First-principles data

Q: What does PET-OMat-S (machine-learned potential) give for MoNbN2 [P4/mmm]?
A: The G_H is 79.79 GPa, the modulus of elasticity (Hill average) is 220.1 GPa, the second-order elastic constant C11 is 403.9 GPa, the second-order elastic constant C12 is 342.1 GPa, the second-order elastic constant C13 is 167.2 GPa and the second-order elastic constant C33 is 572.0 GPa.

Task: estimate the MACE-MPA-0 (machine-learned potential) result for HfSiC2 [#186] (remark: doubtful: it relaxed to a cell whose proportions differ from the given one's by over 8%).
Answer: G_H 49.80 GPa, modulus of elasticity (Hill average) 134.9 GPa, second-order elastic constant C11 250.6 GPa, second-order elastic constant C12 161.1 GPa, second-order elastic constant C13 95.86 GPa and second-order elastic constant C33 208.0 GPa

Task: estimate the PET-OMat-S (machine-learned potential) result for Ti3Mo3Cu7 [#160].
Answer: G_H 45.73 GPa, modulus of elasticity (Hill average) 125.2 GPa, second-order elastic constant C11 223.0 GPa, second-order elastic constant C12 162.8 GPa, second-order elastic constant C13 110.0 GPa and second-order elastic constant C33 229.1 GPa

Q: What does MACE-MPA-0 (machine-learned potential) give for KBiSn2O6 [#225]?
A: The G_H is 82.51 GPa, the modulus of elasticity (Hill average) is 211.7 GPa, the second-order elastic constant C11 is 290.8 GPa, the second-order elastic constant C12 is 98.51 GPa, the second-order elastic constant C44 is 74.48 GPa and the Voigt-Reuss-Hill Poisson ratio ν_VRH is 0.283.

Task: estimate the CHGNet 0.3.0 (machine-learned potential) result for Sr3TeO6 [#148].
Answer: G_H 37.35 GPa, modulus of elasticity (Hill average) 99.11 GPa, Voigt-Reuss-Hill Poisson ratio ν_VRH 0.327, polycrystalline longitudinal sound velocity 5.281 km s⁻¹, shear sound speed (polycrystalline) 2.678 km s⁻¹ and θ_D from the mean sound velocity 358.3 K

Task: estimate the MACE-MPA-0 (machine-learned potential) result for Cs2K3CuO2Te [P-4m2].
Answer: G_H 8.67 GPa, modulus of elasticity (Hill average) 22.74 GPa, second-order elastic constant C11 32.43 GPa, second-order elastic constant C12 10.93 GPa, second-order elastic constant C13 13.62 GPa and second-order elastic constant C33 42.43 GPa

Q: What does LAK give for SnZrO3 [#221]?
A: The G_H is 77.33 GPa, the modulus of elasticity (Hill average) is 199.8 GPa, the second-order elastic constant C11 is 300.3 GPa, the second-order elastic constant C12 is 90.27 GPa and the second-order elastic constant C44 is 62.89 GPa.

Task: estimate the revPBE result for In2NP [#115].
Answer: G_H 34.89 GPa, modulus of elasticity (Hill average) 90.58 GPa, second-order elastic constant C11 131.7 GPa, second-order elastic constant C12 36.64 GPa, second-order elastic constant C13 58.87 GPa and second-order elastic constant C33 101.0 GPa

Q: What does SevenNet-0 (machine-learned potential) give for AuCu3-type ScPd3?
A: The G_H is 39.95 GPa, the modulus of elasticity (Hill average) is 109.6 GPa, the second-order elastic constant C11 is 184.2 GPa, the second-order elastic constant C12 is 122.0 GPa, the second-order elastic constant C44 is 47.21 GPa and the Voigt-Reuss-Hill Poisson ratio ν_VRH is 0.372.

Task: estimate the PET-OMat-S (machine-learned potential) result for LaRhGa3 [#107].
Answer: G_H 23.35 GPa, modulus of elasticity (Hill average) 63.67 GPa, second-order elastic constant C11 110.3 GPa, second-order elastic constant C12 45.37 GPa, second-order elastic constant C13 69.09 GPa and second-order elastic constant C33 123.3 GPa

Q: What does PET-OMAD-S (machine-learned potential) give for Mg4SSeTe2 [Aem2]?
A: The G_H is 13.44 GPa, the modulus of elasticity (Hill average) is 36.40 GPa, the highest zone-center phonon frequency of the computed cell is 320.9 cm-1 and the energy relative to the ordered Pmm2 structure is -13.41 meV atom⁻¹.

Q: What does PET-OMAD-S (machine-learned potential) give for In5AlN6 [P3m1]?
A: The G_H is 53.02 GPa, the modulus of elasticity (Hill average) is 141.3 GPa, the second-order elastic constant C11 is 212.1 GPa, the second-order elastic constant C12 is 109.1 GPa, the second-order elastic constant C13 is 93.95 GPa and the second-order elastic constant C33 is 248.2 GPa.

Q: What does GFN1-xTB (tight binding) give for SiGe [#44]?
A: The G_H is 39.22 GPa, the modulus of elasticity (Hill average) is 100.7 GPa, the Voigt-Reuss-Hill Poisson ratio ν_VRH is 0.283, the empirically estimated Vickers hardness is 5.922 GPa and the polycrystalline longitudinal sound velocity is 5.985 km s⁻¹.

Task: estimate the MACE-MPA-0 (machine-learned potential) result for PbGe7 [#156].
Answer: G_H 29.16 GPa, modulus of elasticity (Hill average) 75.46 GPa, second-order elastic constant C11 102.6 GPa, second-order elastic constant C12 42.41 GPa, second-order elastic constant C13 36.47 GPa and second-order elastic constant C33 113.8 GPa

Task: estimate the PET-OMat-S (machine-learned potential) result for PbSi3Ge4 [#156].
Answer: G_H 29.30 GPa, modulus of elasticity (Hill average) 74.96 GPa, second-order elastic constant C11 95.90 GPa, second-order elastic constant C12 30.43 GPa, second-order elastic constant C13 40.71 GPa and second-order elastic constant C33 93.96 GPa

Task: estimate the PET-MAD-S 1.6 (machine-learned potential) result for ZrTi2VC4 [Pmmm].
Answer: G_H 166.1 GPa, modulus of elasticity (Hill average) 404.2 GPa, Voigt-Reuss-Hill Poisson ratio ν_VRH 0.217, polycrystalline longitudinal sound velocity 9.075 km s⁻¹, shear sound speed (polycrystalline) 5.456 km s⁻¹ and θ_D from the mean sound velocity 816.9 K

Q: What does EAM (force field) give for FePt3Co2 [#47]?
A: The G_H is 63.43 GPa and the modulus of elasticity (Hill average) is 174.2 GPa.

Q: What does PET-OMAD-S+D3(BJ) (machine-learned potential) give for Rb2SnGeBr6 [#123]?
A: The G_H is 11.71 GPa, the modulus of elasticity (Hill average) is 30.35 GPa, the second-order elastic constant C11 is 61.30 GPa, the second-order elastic constant C12 is 5.93 GPa, the second-order elastic constant C13 is 6.62 GPa and the second-order elastic constant C33 is 61.51 GPa.

Task: estimate the PET-OMat-S (machine-learned potential) result for CdS [#186] (fixed HgS cell).
Answer: G_H 18.03 GPa, modulus of elasticity (Hill average) 47.85 GPa, second-order elastic constant C11 71.21 GPa, second-order elastic constant C12 36.79 GPa, second-order elastic constant C13 29.67 GPa and second-order elastic constant C33 79.63 GPa
Measurements on unstrained CdS (P63mc) find a Young's modulus of 42 GPa and a C12 of 54 GPa. Measurements on unstrained CdS (hexagonal, P63mc) find a shear modulus of 15 GPa (polycrystal, 293 K) and a C13 of 46.2 GPa (single crystal). Measurements on unstrained CdS (wurtzite, P63mc) find a C11 of 84.31 GPa (single crystal, 300 K, adiabatic) and a C33 of 93.8 GPa (300 K).

Q: What does SevenNet-0+D3(BJ) (machine-learned potential) give for MgZnSe2 [#31]?
A: The G_H is 18.56 GPa and the modulus of elasticity (Hill average) is 50.02 GPa.

Q: What does PET-OMAD-S+D3(BJ) (machine-learned potential) give for TiPtS4 [#10]?
A: The G_H is 33.46 GPa and the modulus of elasticity (Hill average) is 83.78 GPa.

Q: What does PET-MAD-S 1.6 (machine-learned potential) give for Ti2MoIrSi4 [Pm]?
A: The G_H is 64.11 GPa and the modulus of elasticity (Hill average) is 170.4 GPa.

Q: What does PET-OMAD-S (machine-learned potential) give for TiW2Ge3Si3 [#8]?
A: The G_H is 124.5 GPa and the modulus of elasticity (Hill average) is 299.8 GPa.

Task: estimate the PBEsol result for CdTe [P6422].
Answer: G_H 17.33 GPa, modulus of elasticity (Hill average) 46.34 GPa, Voigt-Reuss-Hill Poisson ratio ν_VRH 0.337, polycrystalline longitudinal sound velocity 3.277 km s⁻¹, shear sound speed (polycrystalline) 1.625 km s⁻¹ and θ_D from the mean sound velocity 174.1 K
In the lab, CdTe (F-43m) shows a shear modulus of 14.2 GPa, a Young's modulus of 38.4 GPa, a Poisson's ratio of 0.4 and a Debye temperature of 160 K (calorimetric, limit T to 0 K). In the lab, CdTe (zincblende, F-43m) shows a longitudinal speed of sound of 3.4 km/s (300 K) and a transverse speed of sound of 1.7 km/s (300 K).

Q: What does PBEsol give for NbP [I41md]?
A: The G_H is 115.4 GPa, the modulus of elasticity (Hill average) is 291.0 GPa, the second-order elastic constant C11 is 347.7 GPa, the second-order elastic constant C12 is 166.9 GPa, the second-order elastic constant C13 is 134.2 GPa and the second-order elastic constant C33 is 279.6 GPa.
Experiment gives NbP (I41md) a C11 of 350 GPa (tetragonal non-centrosymmetric, single crystal, 77 K, ultrasound pulse-echo) and a C33 of 270 GPa (tetragonal non-centrosymmetric, single crystal, 77 K, ultrasound pulse-echo).

Q: What does PET-OMAD-S (machine-learned potential) give for Hf2TaNbC4 [#44]?
A: The G_H is 163.6 GPa, the modulus of elasticity (Hill average) is 405.6 GPa, the highest zone-center phonon frequency of the computed cell is 659.4 cm-1 and the energy relative to the ordered P4/mmm structure is 0.578 meV atom⁻¹.

Q: What does SevenNet-0 (machine-learned potential) give for NiTi2S2Se2 [#12]?
A: The G_H is 36.66 GPa and the modulus of elasticity (Hill average) is 96.63 GPa.

Q: What does PET-OMAD-S (machine-learned potential) give for In2AuP3 [#156]?
A: The G_H is 16.65 GPa, the modulus of elasticity (Hill average) is 46.48 GPa, the second-order elastic constant C11 is 112.8 GPa, the second-order elastic constant C12 is 60.15 GPa, the second-order elastic constant C13 is 54.24 GPa and the second-order elastic constant C33 is 108.2 GPa.

Q: What does SevenNet-0 (machine-learned potential) give for CdZn3Te4 [#215]?
A: The G_H is 14.04 GPa, the modulus of elasticity (Hill average) is 37.78 GPa, the second-order elastic constant C11 is 52.55 GPa, the second-order elastic constant C12 is 34.95 GPa and the second-order elastic constant C44 is 19.19 GPa.

Q: What does MACE-MPA-0 (machine-learned potential) give for SnSi7C8 [#156]?
A: The G_H is 140.4 GPa, the modulus of elasticity (Hill average) is 342.7 GPa, the second-order elastic constant C11 is 411.3 GPa, the second-order elastic constant C12 is 121.1 GPa, the second-order elastic constant C13 is 74.10 GPa and the second-order elastic constant C33 is 478.6 GPa.

Q: What does SevenNet-0 (machine-learned potential) give for LiNiO2 [#123]?
A: The G_H is 62.36 GPa, the modulus of elasticity (Hill average) is 163.6 GPa, the second-order elastic constant C11 is 204.3 GPa, the second-order elastic constant C12 is 106.5 GPa, the second-order elastic constant C13 is 86.73 GPa and the second-order elastic constant C33 is 358.0 GPa.

Q: What does SevenNet-0 (machine-learned potential) give for PtPdAu2 [P2/m]?
A: The G_H is 26.54 GPa, the modulus of elasticity (Hill average) is 75.57 GPa, the Voigt-Reuss-Hill Poisson ratio ν_VRH is 0.424, the polycrystalline longitudinal sound velocity is 3.414 km s⁻¹, the shear sound speed (polycrystalline) is 1.243 km s⁻¹ and the θ_D from the mean sound velocity is 164.1 K.